With r²SCAN+rVV10, we obtain for the tetragonal NbAu3(213) surface [I4/mmm, no. 139] a surface energy of 1.81 J/m².
Calculations on monoclinic SnSbTe3 [P2_1/m, no. 11] with r²SCAN+rVV10 yield a modulus of rigidity of 11 GPa and an E-modulus of 30 GPa.
With r²SCAN with the coupling to phonons, we obtain for tetragonal Li2Cu7Ga3 [I4/mmm, no. 139] an electronic specific heat coefficient γ calculated with r2SCAN of 10.22 mJ/(mol K²).
Calculations on Na2Pd6B [Fm-3m] with r²SCAN yield a magnetization M of 0.00 μ_B/atom.
Calculations on tetragonal Cs2CdSnTe4 [I-42m, no. 121] (temperature: 300) with HSE yield a lattice thermal conductivity (LTC) along the highest-LTC direction, HSE06-BTE, 300 K of 1.09 W/(m K), a mean phonon thermal conductivity κ_ph at 300 K for isotopically pure material (Boltzmann transport, HSE06) of 0.61 W/(m K), a fractional four-phonon scattering rate Γ_4/Γ_tot of heat-carrying phonons at 300 K from the HSE06 Boltzmann transport equation (BTE) of 15.2 %, a mean free path above which phonons carry half of the heat at 300 K (Boltzmann transport, HSE06) of 8.3 nm, a 300 K lattice thermal conductivity (LTC) along a from the Peierls–Boltzmann equation using HSE06 of 0.36 W/(m K) and a BTE-calculated LTC along the b axis at 300 K using HSE06 of 0.36 W/(m K).
Measurements on BiSbO4 (C2/c) find a volume of 12.86 Å³/atom (293 K, diffraction). Calculations on kyawthuite (BiSbO4) with r²SCAN yield a volume per atom of 13.2 A^3/atom.
Calculations on monoclinic Sc3SbSe2 [C2/c, no. 15] with r²SCAN yield a modulus of rigidity of 46 GPa and an E-modulus of 116 GPa.
Calculations on rhombohedral Tl3SbS3 [R3m, no. 160] with r²SCAN+rVV10 yield a magnetization M of 0.00 μ_B/atom.
Calculations on the tetragonal MgBeSn2As4(211) surface [I-4, no. 82] with r²SCAN+rVV10 yield a surface energy of 0.88 J/m².
Calculations on tetragonal Sr2CrO3Cl [P4/nmm, no. 129] with r²SCAN+U yield a modulus of rigidity of 52 GPa and an E-modulus of 128 GPa.
Calculations on rhombohedral Cr2Ta2O11 [R-3m, no. 166] with r²SCAN+U yield a ΔH_f of -2.33 eV per atom.
With r²SCAN, we obtain for triclinic Ti2ON2 [P1, no. 1] (remark: without LO-TO splitting) a maximum zone-center phonon frequency (no LO-TO splitting) of 801 cm⁻¹.
With strained cells' stresses (r²SCAN), we obtain for Be2PbGeAs4 [I-4] a longitudinal modulus M passed to AMSET of 130 GPa.
Calculations on tetragonal CdGaAlS4 [I-4, no. 82] with HSE yield a theoretical E_g (direct) of 3.54 eV, a theoretical band gap with SOC of 3.52 eV, a ρ_calc of 3.48 g/cm^3 and a decomposition energy ΔE_d (compound minus competing phases) of 0 meV atom⁻¹.
With r²SCAN, we obtain for the hexagonal Pm3Er(20-21) surface [P6_3/mmc, no. 194] a surface energy of 1.01 J/m².
Calculations on orthorhombic CdBeS2 [Pna2_1, no. 33] with r²SCAN yield a ρ_calc of 4.03 g/cm^3, a decomposition energy ΔE_d (compound minus competing phases) of 30 meV atom⁻¹ and a cohesive energy per atom of 3.67 eV per atom.
With r²SCAN, we obtain for the tetragonal Hf5Ru3(103) surface [P4/mmm, no. 123] a surface energy of 2.27 J/m².
Calculations on monoclinic Zr2NiGa3 [Cm, no. 8] with HSE06, intrinsic part, bands filled at 300 K yield a spin Hall conductivity σ_SH from the HSE06 hybrid functional of -7 ħ/e S/cm and a HSE06 spin Hall conductivity with spin polarization parallel to the spin current of 207 ħ/e S/cm.
Calculations on GeS2 [R-3m] with Boltzmann equation in r²SCAN+rVV10 yield a coherence fraction κ_C/(κ_P + κ_C) at 300 K from r2SCAN BTE calculations of 2.10 %, a r2SCAN BTE mode-averaged phonon linewidth normalized by frequency at 300 K of 2.37 % and a r²SCAN+rVV10 κ_l,avg at T = 300 K of 8.3 W/(m K).
With HSEsol, of the electrons alone, at long wavelengths, we obtain for rhombohedral InSbTe3 [R3m, no. 160] a birefringence of 0.739 and a n of 4.726.
Calculations on ilmenite-type CuVO3 [R-3] (temperature: 300, bands: hse06, doping: 19) with Boltzmann transport at a constant relaxation time (r²SCAN's bands fitted to HSE06's, with spin-orbit coupling) yield a thermoelectric power from the band structure alone for 10¹⁹ holes/cm³ at 300 K of 628 uV/K, a hole conductivity effective mass at 300 K and a carrier concentration of 10¹⁹ cm⁻³ of 4.31 mₑ, a hole Fermi-surface complexity factor (carrier density 10¹⁹ cm⁻³, T = 300 K) of 5.3, a (S²σ)_max for hole doping (CRTA, τ = 10 fs, T = 300 K) of 34.7 μW/(cm K²), a (S²σ)_max for hole doping along the highest-PF axis (CRTA, τ = 10 fs, T = 300 K) of 35.7 μW/(cm K²) and a ratio of the maximum p-type power factor along the best axis to the worst-axis power factor at the same carrier concentration and 300 K of 1.1.
With r²SCAN, we obtain for C15 TiCr2 a ΔH_f of 0.08 eV per atom.
With r²SCAN with the coupling to phonons, we obtain for zeta-phase Ta4C3 an electronic specific heat coefficient γ calculated with r2SCAN of 4.30 mJ/(mol K²).
With r²SCAN+rVV10, we obtain for the orthorhombic TaNbB(111) surface [Cmcm, no. 63] an E_vac − E_F of 4.58 eV.
Calculations on trigonal LuCuTe2 [P3m1, no. 156] with r²SCANh yield a theoretical E_g (direct) of 2.32 eV, a theoretical band gap with SOC of 1.17 eV, a ρ_calc of 7.46 g/cm^3 and a decomposition energy ΔE_d (compound minus competing phases) of 29 meV atom⁻¹.
Calculations on the (30-32) surface of hexagonal Pd2Ge [P-62m] with r²SCAN yield a surface energy of 1.33 J/m².
Calculations on the orthorhombic YAu(010) surface [Cmcm, no. 63] with r²SCAN yield an E_vac − E_F of 3.35 eV.
Calculations on B2 FeCo [Pm-3m, no. 221] with GGA-PBEsol yield a phonon-limited resistivity along the most conductive direction at 300 K of 2.44 μΩ·cm, an average phonon-limited current spin polarization of 94 %, an absolute value of the average spin polarisation of the phonon-limited current of 94 % and a phonon-limited current spin polarization P, maximized over direction of 94 %.
With Boltzmann equation in r²SCAN+U, we obtain for monoclinic VB2O4 [P2_1/c, no. 14] (temperature: 300) a mean relative phonon linewidth at 300 K (r2SCAN+U) of 1.0 % and a coherence fraction κ_C/κ_L at 300 K (r2SCAN+U, BTE) of 10.11 %.
With HSE, we obtain for monoclinic CrP2O7 [P2_1, no. 4] a theoretical electronic band gap of 2.10 eV.
With a thermal average over PBEsol's bands (fitted to HSE06's), we obtain for monoclinic NaAgCl4 [P2_1/c, no. 14] an n-type conductivity effective mass from HSE06 bands of 1.299 mₑ.
Calculations on NaCa3IrO6 [R-3c] with r²SCAN yield a magnetization M of 0.00 μ_B/atom.